First-principles data

Within GGA-PBE, zinc-blende cadmium monosulfide (space group F-43m) is found to have a mean atomic volume of 25.9 Å3/atom. In the lab, it shows a volume of 24.81 Å³/atom (diffraction).
tetragonal SnHfTe4 (space group I-4) was studied in GGA-PBEsol, where its mean atomic volume equals 36.0 Å3/atom.
Within PET-MAD-S 1.6+D3(BJ) (machine-learned potential), 3R-silver indium oxide is found to have a mean atomic volume of 14.6 Å3/atom. In experiments on it, the volume is 14.63 Å³/atom (diffraction).
Within CHGNet 0.3.0 (machine-learned potential), tetragonal Au2Zr (space group I4/mmm) is found to have a mean atomic volume of 19.4 Å3/atom.